We ran DSH on germanium substituting for oxygen (Ge_O) (3-fold site) in baddeleyite-type TiO2 [#14] (6.25% Ge substitution) and found that its theoretical max. energy gap near EF is 2.084 eV, its theoretical occupied-unoccupied gap is 1.112 eV, its net magnetic moment of the simulation cell (spin only) is 2 Bohr magnetons and its maximum local spin moment is 0.716 Bohr magnetons. In the lab, undoped TiO2 (anatase, I41/amd) shows a band gap of 3.2 eV.
When a neutral N interstitial in GaAl4B3N8 [Cm] (48-atom cell) is calculated with HISS, the theoretical max. energy gap near EF is 2.998 eV, the theoretical occupied-unoccupied gap is 2.981 eV, the net magnetic moment of the simulation cell (spin only) is 1 Bohr magnetons and the maximum local spin moment is 0.262 Bohr magnetons.
When Mn substituting for Fe in rhombohedral BiFeO3 [R3c] (1 in 6) is calculated with PBEsol (remark: doubtful), the theoretical max. energy gap near EF is 0.466 eV.
We ran r2SCAN+D3(BJ) on triclinic K3ReC4N4O2 [#2] and found that its theoretical max. energy gap near EF is 2.824 eV and its theoretical occupied-unoccupied gap is 2.824 eV.
When tellurium substituting for iodine (Te_I) (site 2 of 8) in 8H-CdI2 [#156] (1 out of 24) is calculated with rVV10, the theoretical max. energy gap near EF is 1.452 eV and the theoretical occupied-unoccupied gap is 0.000 eV. Experimentally, undoped CdI2 (phase not stated) has a band gap of 3.48 eV.
When a neutral hydrogen interstitial (H_i) in orthorhombic K2HN3C3O3 [#63] (24-site supercell) is calculated with r²SCAN, the theoretical max. energy gap near EF is 3.771 eV and the theoretical occupied-unoccupied gap is 0.979 eV. When undoped K2HN3C3O3 (Cmcm) is measured, the optical gap is 4.94 eV (UV absorption cut-off edge).
When chlorine substituting for sulfur (Cl_S) (site 3 of 3) in wurtzite-stannite Cu2HgGeS4 (1 out of 16) is calculated with HSE06 (remark: doubtful), the theoretical max. energy gap near EF is 0.574 eV. In experiments on undoped Cu2HgGeS4 (high-temperature orthorhombic, Pmn21), the band gap is 1.6 eV.
We ran r2SCAN+rVV10 on a neutral F vacancy in AcCN2F [P21/m] (40-atom cell) and found that its theoretical max. energy gap near EF is 2.719 eV and its theoretical occupied-unoccupied gap is 0.958 eV.
We ran r²SCAN on a neutral selenium-on-tellurium antisite defect (Se_Te) in orthorhombic CdZn2SeTe2 [#21] (24-site supercell) and found that its theoretical max. energy gap near EF is 0.374 eV and its theoretical occupied-unoccupied gap is 0.374 eV.
We ran HSE06+D3(BJ) on selenium substituting for tellurium (Se_Te) in rhombohedral ZnSb2Te [#160] (1 out of 7) and found that its theoretical max. energy gap near EF is 0.299 eV and its theoretical occupied-unoccupied gap is 0.299 eV.
When a neutral phosphorus-on-sodium antisite defect (P_Na) in tetragonal Na2TlPS4 [#121] (32-site supercell) is calculated with PBE0, the theoretical max. energy gap near EF is 3.048 eV and the theoretical occupied-unoccupied gap is 3.048 eV.
We ran HSE12s on triclinic Cu3Nb2O8 [#2] (remark: not the ground state) and found that its theoretical max. energy gap near EF is 4.121 eV, its theoretical occupied-unoccupied gap is 4.121 eV and its maximum local spin moment is 0.829 Bohr magnetons. In the lab, Cu3Nb2O8 (P-1) shows an ordered moment of 0.89 μB (for Cu, the larger of two copper sites' moments, at 1.6 K, by neutron diffraction, on a powder). In the lab, Cu3Nb2O8 (P-1) shows a band gap of 2.5 eV (film, 145 nm, 295 K, UV-vis absorption edge).
When a neutral Sc vacancy in ScGaAlN3 [Cmc21] (24-atom cell) is calculated with DD-r2SCANH, the theoretical max. energy gap near EF is 1.846 eV, the theoretical occupied-unoccupied gap is 0.428 eV, the net magnetic moment of the simulation cell (spin only) is 3 Bohr magnetons and the maximum local spin moment is 1.007 Bohr magnetons.
We ran rVV10 on triclinic HFeO2 [#1] and found that its theoretical max. energy gap near EF is 0.331 eV and its theoretical occupied-unoccupied gap is 0.331 eV.
We ran r²SCAN on orthorhombic Sr3GeO [#62] and found that its theoretical max. energy gap near EF is 0.654 eV and its theoretical occupied-unoccupied gap is 0.654 eV.
When bismuth substituting for copper (Bi_Cu) in chalcopyrite CuBS2 (1 out of 8) is calculated with SOGGA11, the theoretical max. energy gap near EF is 0.471 eV and the theoretical occupied-unoccupied gap is 0.000 eV. In experiments on CuBS2 (I-42d), the optical gap is 3.61 eV (at an unstated temperature, by diffuse reflectance, on a powder).